Simulation summary

| crystal | space group | case | theory | remark | result | experiment |
|---|---|---|---|---|---|---|
| MgS | P42/mnm | - | HISS | - | calculated smallest direct gap 5.027 eV | - |
| Y4N2O3 | C2/m | - | DFT-r2SCAN | doubtful | hole mass (harmonic mean over directions) 1.862 m_e | - |
| B19′ NiTi | - | - | HISS | - | volume 13.3 Å³ per atom | volume = 13.64 Å³/atom (diffraction) |
| MnCo₅ | P6̄2m, No. 189 | - | PET-OMat-S (machine-learned potential) | without LO-TO splitting | highest zone-center phonon 261 cm⁻¹ | - |
| Mg₉InSn₂ | P4/mmm, No. 123 | on the lattice of Mg9InGa2 | SG4 | - | calculated band gap 0.00 eV | - |
| K₂Na₂STe | P4mm, No. 99 | - | HLE17 | - | electron effective mass 0.35 electron masses | - |
| zincblende Sn₀.₅Ge₀.₅ | - | at 1.5 GPa | DFT-r2SCAN | - | volume 28.0 Å³ per atom | - |
| Sc₂InGaN₄ | P2/m, No. 10 | +2.4% biaxial strain in the (001) plane | PET-OMAD-S+D3(BJ) (machine-learned potential) | - | energy relative to the unstrained cell 16.79 meV/atom; mean in-plane stress, positive in tension 9.944 GPa | - |
| Pb6SnTe7 | R-3m | - | DFT-HSE06 | - | lattice constant a 4.591 Å; lattice constant c 78.79 Å; density 7.810 g/cm³; mean distance to the nearest neighbour 3.242 Å | - |
| Zr₂S | P6₃/mmc, No. 194 | +0.75% uniaxial strain along [0001] | HSEsol | - | lowest optical phonon at the zone centre (negative if imaginary) 85.87 cm⁻¹ | - |
| Pb₆SSe₄Te | P3m1, No. 156 | - | DFT-r2SCAN | doubtful | electron effective mass 0.17 electron masses | - |
| MnPd₂ | Immm, No. 71 | - | DFT-r2SCAN | not the ground state; doubtful; without LO-TO splitting | highest zone-center phonon 203 cm⁻¹ | - |
| CaGeS2 | Pm | - | DFT-HSE06 | - | calculated band gap 0.97 eV | - |
| Sn₂Pb₃Si₃ | Cmm2, No. 35 | -0.5% biaxial strain in the (001) plane | DFT-r2SCAN | - | calculated band gap 0.00 eV | - |
| AgNi2Cu3 | P6/mmm | - | WC | - | density of states within about 0.2 eV of the Fermi level 0.685 states/eV per atom | - |
| ordered AlP₀.₇₅As₀.₂₅ | R3m, No. 160 | at 4 GPa | PET-OMAD-S+D3(BJ) (machine-learned potential) | - | mean lattice thermal conductivity at 300 K 33.82 W/(m K); lattice thermal conductivity across the c axis at 300 K 40.35 W/(m K); mean lattice thermal conductivity at 300 K with a single isotope of each element 33.82 W/(m K) | - |
| Pb₂ZnSn₃Se₆ | C2/m, No. 12 | - | r2SCAN0 | - | calculated smallest direct gap 1.511 eV | - |
| Al2AsSb | P3m1 | - | DFT-r2SCAN | - | formation energy -0.39 eV per atom | - |
| HfTeH2 | R3m | - | TM | - | hole mass (harmonic mean over directions) 0.255 m_e | - |
| WMo₈ | I4/mmm, No. 139 | +1.2% biaxial strain in the (100) plane | r2SCAN+SOC | - | density of states within about 0.2 eV of the Fermi level 0.542 states/eV per atom | - |
| Ag4TiTe4 | I-42m | -3% biaxial strain in the (110) plane | r2SCAN+rVV10 | - | energy relative to the unstrained cell 12.03 meV/atom; mean in-plane stress, positive in tension -2.309 GPa | - |
| TiMo₅Al₂C₄ | P3m1, No. 156 | on the lattice of TiNb5Al2C4 | DFT-r2SCAN | - | density of states within about 0.4 eV of the Fermi level 0.692 states/eV per atom | - |
| Ga₂Sb | P6₃/mmc, No. 194 | +1.2% uniaxial strain along [0001] | DFT-HSE06 | - | density of states within about 0.2 eV of the Fermi level 0.304 states/eV per atom; uniaxial stress, positive in tension 1.289 GPa | - |
| Sc₃CoAl₃Ge₂ | P6̄2m, No. 189 | - | DFT-PBEsol | - | density of states within about 0.2 eV of the Fermi level 0.335 states/eV per atom; shear modulus (Hill average) 84.81 GPa; Young's modulus (Hill average) 202.2 GPa; elastic constant C11 205.3 GPa; elastic constant C12 51.44 GPa; elastic constant C13 67.64 GPa | - |
| AlClIBr | P1, No. 1 | - | r2SCAN+D3(BJ) | - | density 3.861 g/cm³; mean distance to the nearest neighbour 2.476 Å; lattice constant a 6.365 Å; lattice constant b 6.395 Å; lattice constant c 7.070 Å; mean distance from Br to its 2 nearest neighbours 2.509 Å | - |
| LaZr3N4 | Pm-3m | - | DFT-r2SCAN | - | bulk modulus 216 GPa | - |
| Nb₃TiC₂Ge₂ | P3m1, No. 156 | - | DFT-HSE06 | - | formation energy -0.73 eV per atom | - |
| ThSi2-type yttrium disilicide | I4₁/amd, No. 141 | -3% uniaxial strain along [100] | DFT-PBEsol | - | density of states within about 0.2 eV of the Fermi level 0.378 states/eV per atom; uniaxial stress, positive in tension -2.666 GPa | - |
| AgTeO | P1, No. 1 | -3% biaxial strain in the (001) plane, other dimensions held | DFT-HSE06 | - | calculated band gap 0.84 eV | - |
| ordered Mo₀.₇₅W₀.₂₅O₃ | P4, No. 75 | - | DFT-PBEsol | - | calculated band gap 0.58 eV | - |
| TiPtZn | P-3m1 | - | MACE-MPA-0 (machine-learned potential) | - | elastic constant C44 20.74 GPa; Poisson's ratio (Hill average) 0.386; longitudinal speed of sound in a polycrystal 4.474 km/s; transverse speed of sound in a polycrystal 1.929 km/s; elastic Debye temperature 260.1 K | - |
| ScTlS2 | R-3m | - | DFT-PBEsol | - | static dielectric constant 28.9 | - |